Simulation summary

[LDA] lithium oxide (Li2O) [No. 136], (110) slab, 12.1 Å thick: ionization potential = 3.45 eV
[TM] Hg5S3Se2(100) slab [No. 5], 18.9 Å thick (remark: doubtful: it includes the strain energy of another functional's geometry): surface energy = 0.25 J/m²
[MACE-MPA-0 (machine-learned potential)] antimony trioxide (Sb2O3) [No. 56], (001) slab, 10.8 Å thick: surface energy = 0.61 J/m²
[optPBE-vdW] CdHfF6 [Fm-3m]: theoretical band gap = 5.81 eV
[r2SCAN+SOC] HfNb2Sn [P21/m], (100) surface, 4.2 Å film (remark: doubtful: it includes the strain energy of another functional's geometry): surface energy = 1.97 J/m²
[WC] Al5NAs4 [Cm]: mean electron effective mass = 0.12 electron masses
[HSE06] MgFePO5 [No. 1], neutral V_Fe, 32-atom supercell, elemental reference states (remark: doubtful: it includes the strain energy of another functional's geometry): formation energy = 8.19 eV
[r2SCAN+rVV10] Ni3InAl2 [P4/mmm], (101) surface, 11.1 Å film: surface energy = 2.16 J/m²
[HLE16] MgZn5S5Se [No. 160], As_S (site 4 of 5), 1 out of 20: theoretical widest gap near the Fermi level = 2.289 eV, theoretical gap between filled and empty levels = 0.000 eV
[PBEsol] Mg2YPd [No. 63]: volume = 21.5 Å³ per atom
[PBEsol] W2Si3C5 [Imm2]: volume = 11.4 Å³ per atom
[r²SCAN] RbLiCdS2 [No. 119]: lattice constant a = 4.197 Å, lattice constant c = 13.85 Å
[PBE0] zinc-blende GaP [F-43m]: theoretical widest gap near the Fermi level = 3.068 eV, theoretical gap between filled and empty levels = 3.068 eV [experiment: band gap = 2.3 eV (zinc-blende, indirect)]
[r²SCAN] Sr3EuMg4Bi8 [No. 38]: volume = 31.9 Å³ per atom
[MACE-MPA-0+D3(BJ) (machine-learned potential)] In4AlP4Sb [Cm]: volume = 26.1 Å³ per atom
[PBEsol] Hf4MnFe3(110) slab [No. 123], 4.4 Å thick: work function = 4.05 eV
[HSE06] Sc2GaSn3, (001) film, about 8 Å thick (on the ordered crystal's own axes), with Ge for the outermost Sn: theoretical band gap = 0.00 eV
[r²SCAN] ThSe [Pm-3m]: volume = 24.6 Å³ per atom [experiment: ThSe (Fm-3m): volume = 25.35 Å³/atom (diffraction)]
[PET-MAD-S 1.6 (machine-learned potential)] NaAgCdSe2 [No. 156]: shear modulus (Hill average) = 14.46 GPa, Young's modulus (Hill average) = 37.89 GPa, elastic constant C11 = 67.51 GPa, elastic constant C12 = 32.02 GPa, elastic constant C13 = 17.40 GPa, elastic constant C33 = 43.39 GPa
[SCAN+rVV10] RbBrCl2 [No. 166], I_Br, 1 out of 12 (remark: doubtful: it includes the strain energy of another functional's geometry): substitution energy = -0.20 eV
[PBEsol] Sc2Rh5B2Si [No. 127], C_B, 1 out of 8: substitution energy = 2.09 eV
[r2SCAN+D3(BJ)-ATM] double perovskite strontium aluminum tantalate, Rb_Sr, 1 out of 8: substitution energy = 5.34 eV
[PBEsol] Sr3La3Si4 [No. 5], neutral Sr_La (site 1 of 2), cell size N_atoms = 30: density of states within about 0.4 eV of the Fermi level = 0.705 states/eV per atom
[PBEsol] Al3NP2 [No. 44], C_N, 1 out of 9 (remark: doubtful): substitution energy = 2.87 eV